First-principles data

Crystal & Symmetry & System & Theory & Remark & Result & measured \\
\hline
Sc$_3$TiPt$_2$ & P4/mmm, No. 123 & - & MACE-MPA-0 (machine-learned potential) & - & bulk modulus B$_0$ 108 GPa & - \\
V$_6$GaIr & Pm-3, No. 200 & superlattice period 1 + 1 & MACE-MPA-0 (machine-learned potential) & - & elastic Debye temperature θ$_D$ 420.3 K & - \\
Cd$_2$SeS & P3m1, No. 156 & superlattice period 3 + 3 & hybrid DFT (HSE06) & - & bulk modulus B$_0$ 55 GPa & - \\
Co$_2$NiCuIn$_4$ & Pmm2, No. 25 & - & hybrid DFT (HSE06) & - & density of states within about 0.4 eV of the Fermi energy 0.265 states/eV per atom; spin polarisation in the vicinity of the Fermi level -31.46 %; maximum site-projected spin moment 1.860 μB & - \\
zinc-blende CdSe & F-43m & - & PET-MAD-S 1.6 (machine-learned potential) & - & bulk modulus B$_0$ 48 GPa & CdSe (P63mc): bulk modulus 53 GPa \\
L12 TiPd$_3$ & - & - & RPA@r2SCAN & - & E$_f$ -0.7 eV per atom & TiPd3 (P63/mmc): formation enthalpy -260 kJ/mol \\
Ta$_2$Co & I4/mcm, No. 140 & - & DFT (r2SCAN) & doubtful: two programs disagree under PBEsol & index of refraction n for 589 nm light 3.555; k at 589 nm 3.657; k at 193 nm 2.644 & - \\
BaAg$_2$As$_2$ & I4/mmm, No. 139 & - & TM & - & density of states within about 0.4 eV of the Fermi energy 0.361 states/eV per atom & - \\
Ni$_3$GeTe$_2$ & - & 2D sheet, 180°-twisted bilayer, Te-on-Ge stacking & HSE06+D3(BJ) & - & calculated bandgap energy 0.0 eV & - \\
InAl$_2$NP$_2$ & P3m1, No. 156 & - & PET-MAD-S 1.6 (machine-learned potential) & - & C$_{44}$ 40.16 GPa; highest phonon frequency at q = 0 for the cell used in the calculation 693.0 1/cm; Poisson's ratio (Voigt–Reuss–Hill average) 0.279; H$_V$ (empirical estimate) 7.358 GPa; longitudinal sound speed in the polycrystalline material 6.611 km/s; isotropic aggregate V$_S$ 3.660 km/s & - \\
Li$_2$SiS$_3$ & Cc, No. 9 & - & DFT (LDA) & doubtful & harmonic mean of the directional hole effective masses 2.009 m0 & - \\
YNi & P6$_3$/mmc, No. 194 & - & DFT (r2SCAN) & - & density of states within about 0.4 eV of the Fermi energy 0.599 states/eV per atom & - \\